We ran rev-vdW-DF2 on CH3NH2 adsorbed on Al/Ir-terminated IrAl(110) and found that its ZPE change on adsorption is 0.1 eV, its net charge of the adsorbed species by Bader analysis is 0.16 e, its ΔΦ_ads at an area of 1.02 nm² per adsorbate is -1.01 eV and its maximum harmonic vibrational wavenumber of the adsorbate is 3379 1/cm.
When the gas-phase reaction SnCl3(OEt) → SnCl3 + OEt is calculated with a collision-limit estimate on PBE0-D3(BJ) (remark: not checked against measurements), the upper limit of log10 k∞ (k∞ in s⁻¹) at 200 °C is -11.2, the upper limit of log10 k∞ (k∞ in s⁻¹) at 300 °C is -5.8 and the upper limit of log10 k∞ (k∞ in s⁻¹) at 400 °C is -2.0.
We ran PBEsol (partly with r2SCAN force constants) + T-matrix and Boltzmann transport on boron at an interstitial site in periclase (MgO) (charge +3, no free-carrier scattering, 1e20 defects/cm³) (remark: the same calculation in r2SCAN missed its lab check on dopants that give free carriers; the defect's scattering is probably a little low) and found that its mean phonon-defect scattering rate τ⁻¹ at a frequency of 2 THz is 8.1 ns⁻¹, its mean phonon-defect scattering rate τ⁻¹ at a frequency of 3 THz is 41 ns⁻¹, its mean phonon-defect scattering rate τ⁻¹ at a frequency of 4 THz is 130 ns⁻¹, its mean phonon-defect scattering rate τ⁻¹ at a frequency of 6 THz is 230 ns⁻¹, its mean phonon-defect scattering rate τ⁻¹ at a frequency of 8 THz is 230 ns⁻¹ and its mean phonon-defect scattering rate τ⁻¹ at a frequency of 12 THz is 300 ns⁻¹.
We ran DD-PBE0 on HSE06 geometries on a zirconium-site vacancy in monoclinic HfO₄Zr [Pc] (polar orthorhombic phase, Hf and Zr in alternate (001) planes, charge -3, spin 1/2, about C1 symmetry, nucleus: O with 1 Hf at 2.12 Å, 1 Zr at 2.13 Å and 1 O at 2.20 Å, with the most spin) (remark: this charge is never the stable one) and found that its ¹⁷O Fermi contact term is -41.3 MHz, its anisotropic part b of the ¹⁷O hyperfine interaction (A∥ = a_iso + 2b) is -121 MHz, its ¹⁷O quadrupolar coupling constant CQ is -13.3 MHz and its net spin within the atom's Voronoi cell is 0.798 electrons.
We ran transition-state theory on optB88-vdW//r2SCAN+rVV10 on the reaction Ru(EtCp)(dmpd) → Ru(dmpd)* + EtCp* (Ru(EtCp)(dmpd) = (2,4-dimethylpentadienyl)(ethylcyclopentadienyl)ruthenium) at a full inhibitor layer of butylphosphonic acid (bound by BuPO3H2 → PC4H10O3* + ½ H2; 5.6 per nm²) on clean TiN(100) surface (1.78 nm² cell, gas at 10 Pa) (remark: not checked against measurements; a surface atom is drawn up, over an unknown barrier; from a constrained structure, not a true saddle; its electronic state is in doubt; the final products' energy is unknown; with estimated vibrations) and found that its log10 of the net rate per site in s⁻¹ at 150 °C, for this reaction in the absence of competing ones is -126.1, its log10 of the net rate per site in s⁻¹ at 250 °C, for this reaction in the absence of competing ones is -102.3 and its log10 of the net rate per site in s⁻¹ at 350 °C, for this reaction in the absence of competing ones is -86.0.
We ran PBEsol ΔSCF on r2SCAN+rVV10 geometries on an O atom (in CH2O; bonded to C, and to Si of the surface; accepting an H bond from N) of reacted HCHO (turned into CH4NO (with NH2 from the slab, on Si)) on (0001) surface of β-Si₃N₄ with NH₂ and NH coverages of 6.0 and 6.0 nm⁻² (coverage 0.67 per nm²) (remark: not checked against measurements; other products may be lower) and found that its O 1s binding energy shift relative to O bonded to C in gas-phase HCHO is -3.97 eV.
We ran transition-state theory on optB88-vdW//r2SCAN+rVV10 (no better than guessing on published processes) on the initial uptake of MoO2Cl2 after the inhibitor butylphosphonic acid (100 Pa; a layer with a one-molecule gap in each cell wherever it stays) on TiN(111) with a monolayer of O occupying the next N sites and an H:O ratio of 1:3 in that layer, versus amorphous HfO₂ with 6.7 OH per nm² (precursor at 10 Pa) (remark: r2SCAN+rVV10 missed its lab check on sticking probabilities; first steps on ideal surfaces, not a film's selectivity; one patch of a glass that a learned potential made; the limits are for a further step that takes 1 s or no time; this approach missed its lab check on selectivity; uptake on HfO2 is rough; uptake on oxidised TiN is rough) and found that its log₁₀ of uptake rate on oxidized TiN over HfO₂ (lower limit, 250 °C) is -1.2, its log₁₀ of uptake rate on oxidized TiN over HfO₂ (lower limit, 400 °C) is -1.4, its log₁₀ of uptake rate on oxidized TiN over HfO₂ (lower limit, 550 °C) is -1.2, its upper limit of the common logarithm of the ratio of the uptake rate on oxidized TiN to that on HfO₂ at 250 °C is 2.9, its upper limit of the common logarithm of the ratio of the uptake rate on oxidized TiN to that on HfO₂ at 400 °C is 3.4 and its upper limit of the common logarithm of the ratio of the uptake rate on oxidized TiN to that on HfO₂ at 550 °C is 3.7.
When the gas-phase dissociative ionization e⁻ + IrCp(C2Me2) → Ir(C2Me2) + Cp⁺ + 2 e⁻ (C2Me2: 2-butyne) is calculated with PBE0-D3(BJ)//ωB97X-D3(BJ) (remark: not checked against measurements), the thermochemical threshold at 0 K is 13.11 eV.
Experimentally, AlPt (P213) has a formation enthalpy of -199.9 kJ/mol (quoted from the de Boer and Pretorius compilations). We ran optB88-vdW//rev-vdW-DF2 on FeSi-type AlPt and found that its enthalpy of formation is -1.05 eV per atom.
We ran HSE06 (relaxed in HSE06) on the N₂ interstitial in amorphous In-Zn oxide with a cation ratio of In:Zn = 5:1 (at a site beside a void where it rests at charge 0 as an N2 molecule, with N bonded to In at 2.53 Å, and N bonded to no metal, Fermi level at the conduction band minimum, against N2 gas) (remark: a learned potential made the glass; not checked against measurements; without dispersion; one site in one model) and found that its ΔEf (charge 0) is 1.24 eV.
When an O atom (bonded to 1 In, 1 Ga and 2 Zn; 4.00 Å from the defect) at interstitial H (charge -1; as a hydroxyl; nearest metals Zn at 2.2 Å, Zn at 2.3 Å, In at 2.5 Å, In at 2.6 Å and In at 2.7 Å) in amorphous InGaZnO4 (cooled at 270 K/ps) is calculated with DFT-r2SCAN (remark: such values missed their lab check; a learned potential made the glass; metals trap two of the electrons, and in HSE06 such forms are almost never as stable as charge +1; includes a lasting rearrangement of the glass), the ¹⁷O quadrupole coupling C_Q (eQV_zz/h) is 2.07 MHz and the quadrupole asymmetry parameter η is 0.69.
We ran B3LYP-D4/C-PCM on the first transition state in the aqueous cleavage of the Si-Si bond of SiH2(OH)-SiH2PH2 (a cluster model of phosphorus-doped silicon) by HF (3 further explicit waters, etchant at 1 mol/L, associative path; at this point: Si-F forms and H transfer) and found that its length of the Si–Si bond to the leaving group is 2.346 Å, its abs(ν_imag) is 148 1/cm, its Si-F distance (forming bond) is 2.141 Å and its angle between the incoming and leaving groups at the reaction center is 81 degrees.